Simulation summary

DFT (LDA) gives neutral antisite Sn on the Ti sublattice in Ba2TiSnO6 (Fm-3m, no. 225) (calculated in a cell of 40 atoms) a mean outward displacement of first-shell atoms from the defect site of 0.057 Å and a maximum host-atom displacement of 0.057 Å.
rev-vdW-DF2 gives a TiVSi4(001) slab (P2/c, no. 13) (d_slab = 8.1 Å) a workfunction of 4.46 eV.
RPBE gives a B2 nickel monoaluminide(110) slab (Pm-3m, no. 221) (d_slab = 6.1 Å) a workfunction of 4.64 eV. Measurements on it find a work function of 4.81 eV (CsCl structure (B2), (110) face, photoemission low-energy cutoff).
DFT-PBEsol gives a neutral H interstitial in rhombohedral Sb (R-3m) (32-atom cell, from the pure elements) a formation energy E_f of 0.97 eV.
revPBE gives a tungsten digermanide(001) slab (I4/mmm, no. 139) (d_slab = 8.3 Å) a workfunction of 4.41 eV.
DFT-PBEsol predicts that a neutral S-on-Sb antisite in NiSbS (P213) (24-atom cell, from the pure elements) has a formation energy E_f of 0.58 eV.
DFT-PBEsol gives a Ga4AlAs5(010) slab (Cm, no. 8) (d_slab = 6.0 Å) an ionization energy of 5.06 eV.
DFT (r2SCAN) gives a MoAl5(10-10) slab (P6322, no. 182) (d_slab = 12.7 Å) (remark: doubtful: it includes the strain energy of another functional's geometry) a surface energy σ of 2.10 J m⁻².
DFT (r2SCAN) predicts that a Pd-on-Cu substitution (site 2 of 2) in Cu4InGa3O8 (P2/m, no. 10) (12.5% Pd-doped) has a computed maximum bandgap in the neighbourhood of the Fermi energy of 0.306 eV and a computed electronic gap between occupied and empty levels of 0.306 eV.
MS2 predicts that a sheet of PtS2 (P-3m1) (4 layers) has a conduction band minimum below the vacuum level of 4.83 eV.
DFT-PBEsol gives a Sn-on-Sb substitution in iron diantimonide (Pnnm, no. 58) (6.25% Sn-doped) a unit-cell parameter a of 5.796 Å, a unit cell dimension b of 6.426 Å, a c of 3.116 Å, a doped-site bond distance d_avg, averaged over the 3 nearest neighbours of 2.577 Å and a relative change in mean atomic volume of 0.249 %.
DFT (LDA) gives a CsCl-type cerium monotelluride(110) slab (d_slab = 8.0 Å) a surface energy σ of 0.78 J m⁻².
DFT (r2SCAN) gives Zr3TiRe8 (P3m1, no. 156) a mean atomic volume of 17.1 A^3/atom.
DFT (r2SCAN) predicts that the (001) surface of neighborite (sodium magnesium fluoride) (d_slab = 8.0 Å) has a conduction band minimum below the vacuum level of 1.66 eV.
DFT-PBEsol predicts that TiGe3O8 (Immm, no. 71) has a mean atomic volume of 9.9 A^3/atom.
DFT-PBEsol gives the (100) surface of ZrO2 (Pca21) (5.3 Å film) a mean nearest-neighbour distance of 2.004 Å, a slab thickness between the outermost nuclei of 4.500 Å and a shortest interatomic distance of 2.000 Å.
DFT-PBE gives a neutral Sn vacancy in SnSi3 (C2) (32-atom cell, Si-rich) a formation energy E_f of 2.28 eV.
PET-OMat-S (machine-learned potential) predicts that tungsten mononitride (P63mc, no. 186) has a mean atomic volume of 11.9 A^3/atom. Experiment gives WN (P-6m2) a volume of 10.23 Å³/atom (diffraction).
DFT-PBEsol predicts that a La-on-Sr substitution in cubic strontium titanium oxide (sublattice concentration 1/8) has a unit-cell parameter a of 3.895 Å, a doped-site bond distance d_avg, averaged over the 12 nearest neighbours of 2.708 Å and a relative change in mean atomic volume of 0.180 %.
DFT-PBEsol predicts that a ferroelectric lithium tantalate(11-20) slab (R3c, no. 161) (d_slab = 7.7 Å) has a conduction band minimum below the vacuum level of 3.94 eV.
revPBE predicts that neutral antisite Al on the Sc sublattice in ScGa2AlO6 (R3, no. 146) (calculated in a cell of 40 atoms) has a computed maximum bandgap in the neighbourhood of the Fermi energy of 3.645 eV and a computed electronic gap between occupied and empty levels of 3.645 eV.
DFT-PBEsol predicts that a TaNbC2(10-10) slab (P-3m1, no. 164) (d_slab = 16.2 Å) (remark: doubtful) has an electronic density of states near the Fermi level (within about 0.2 eV) of 0.446 states/eV per atom.
PET-MAD-S 1.6 (machine-learned potential) gives a 2D sheet of Pt4TeS3Se4 (remark: doubtful: the cell and its end members may not have kept one structure) a mixing energy relative to isostructural PtSSe and PtTeSe sheets of -4.695 meV per atom.
PBE+U gives clinopyroxene CaCoSi2O6 (remark: doubtful: the run may have ended in a false, metastable or unconverged electronic or spin state) a maximum site-projected spin moment of 2.702 μ_B. When CaCoSi2O6 (C2/c) is measured, the ordered moment is 3.3 μB (for Co, give or take 0.15, by neutron diffraction, on a powder).